Computed values

Formula & Space group & Case & Functional & Remark & Static permittivity & lab value \\
\hline
GaAl3P2As2 & Pm & +2.4% uniaxial strain along [001] & DFT (PBEsol) & doubtful & 11.9 & - \\
cubic ceric oxide & - & +1% biaxial strain in the (111) plane & DFT (PBEsol) & - & 29.0 & unstrained CeO2 (Fm-3m): static permittivity = 23 (microwave dielectric resonator) \\